Computed values

trigonal Ga₃In₃P₂As₄ (P3m1) was studied in GGA-PBEsol, where its E_f equals -0.23 eV per atom. Within LDA, TeAsI (P21/m) (+2.4% biaxial strain in the (100) plane) is found to have a m_h* (harmonic average over directions) of 0.600 m₀. hexagonal SO₃ (P6₃22) was studied in HSE06, where its calculated bandgap equals 0.90 eV. IrPd3Ge2Si2 (P4mm) was studied in GGA-PBEsol, where its cell volume per atom equals 14.5 A^3/atom. triclinic C₂₈H₃₀O₂S₂ (P-1) (external pressure of 2 GPa) was studied in DD-RSH-CAM, where its calculated bandgap equals 2.21 eV. Ru2CoNiSi4 (Cmmm) (+1.5% biaxial strain in the (010) plane, other dimensions held) was studied in LDA (remark: doubtful: the average over energy may be far from the value at the Fermi level itself, and can even change the other way), where its average DOS within approximately ±0.2 eV of the Fermi level equals 0.665 states/eV per atom. Within LDA, monoclinic calcium vanadium oxide CaV₂O₆ (C2/m) (ε_[010] = -1.5%, uniaxial) is found to have a calculated minimum vertical band gap of 2.786 eV. RuPt2NiAl4 (Cmmm) was studied in PET-OMat-S (machine-learned potential) (remark: without LO-TO splitting), where its ω_max(Γ) equals 390 cm^-1. tetragonal intermetallic IrCu (I4₁/amd) was studied in SevenNet-0 (machine-learned potential), where its Voigt–Reuss–Hill shear modulus equals 52.54 GPa, its Hill-averaged Young's modulus equals 147.2 GPa, its C11 equals 276.1 GPa, its C12 equals 220.1 GPa, its C13 equals 237.0 GPa and its C33 equals 303.0 GPa. hexagonal manganese mercury gallium carbide Mn₄HgGaC₂ (P-6m2) was studied in MACE-MPA-0 (machine-learned potential), where its bulk modulus B_0 equals 121 GPa. chalcopyrite GaAgS₂ was studied in HSE06, where its cell volume per atom equals 21.7 A^3/atom. In the lab, it shows a volume of 21.30 Å³/atom (diffraction). trigonal Pt₃SSe₅ (P31m) (ε_[11-20] = +1.5%, uniaxial) was studied in LDA (remark: doubtful: it relaxed to a cell whose proportions differ from the given one's by over 8%), where its cell volume per atom equals 18.8 A^3/atom. orthorhombic NaLi₂Ba₃SbBi₂ (Ima2) was studied in HSE06, where its calculated bandgap equals 1.17 eV. tetragonal gallium palladium manganese nitride GaPdMn₂N (P4/mmm) was studied in PBEsol+DMFT (remark: not the ground state), where its largest local d moment surviving at long times in the paramagnet equals 2.842 Bohr magnetons and its largest instantaneous d-shell magnetic moment equals 3.191 Bohr magnetons. Within SevenNet-0 (machine-learned potential), tetragonal intermetallic VCo₅Cu₂ (I4/mmm) is found to have an E_f of 0.01 eV per atom. tetragonal intermetallic Ta₄Pd (I4/m) (external pressure of 7.5 GPa) was studied in WC, where its average DOS within approximately ±0.2 eV of the Fermi level equals 0.880 states/eV per atom. rhombohedral NbSiC₂ (R3m) (with the lattice vectors of TiSiC₂) was studied in vdW-DF-cx, where its calculated bandgap equals 0.00 eV. tetragonal intermetallic La₂Ir₄GaPb₃ (P-4m2) was studied in LDA, where its E_f equals -0.25 eV per atom. Within HSE12s, orthorhombic Sc₃AsSeS (Imm2) (-1.5% (001) biaxial strain) is found to have an average DOS within approximately ±0.2 eV of the Fermi level of 0.351 states/eV per atom. Ba2YAuO6 (Fm-3m) was studied in HSE06, where its calculated bandgap equals 3.33 eV. orthorhombic lutetium oxide Lu₂O₃ (Cmcm) (-1% (010) biaxial strain) was studied in GGA-PBEsol, where its median photon energy of the optical transitions equals 8.664 eV, its strain-induced change in total energy equals 2.897 meV per atom and its average in-plane stress (σ_xx + σ_yy)/2 (tensile > 0) equals -3.372 GPa. monoclinic intermetallic V₂Co₃Pd (C2) was studied in GGA-PBEsol, where its theoretical density equals 9.142 g cm⁻³, its mean nearest-neighbour distance equals 2.494 Å, its a-axis lattice constant equals 4.368 Å, its unit cell dimension b equals 7.761 Å, its c lattice constant equals 4.348 Å and its β (conventional cell) equals 108.4 degrees. rhombohedral potassium silver sulfide KAg₃S₂ (R-3m) was studied in GGA-PBEsol, where its E_f equals -0.25 eV per atom. orthorhombic titanium vanadium chromium nitride TiVCr₂N₄ (Pmm2) (external pressure of 4.5 GPa) was studied in r²SCAN, where its average DOS within approximately ±0.2 eV of the Fermi level equals 0.484 states/eV per atom, its spin polarization P close to the Fermi level equals 42.57 % and its highest spin magnetic moment among all atomic sites equals 2.744 Bohr magnetons.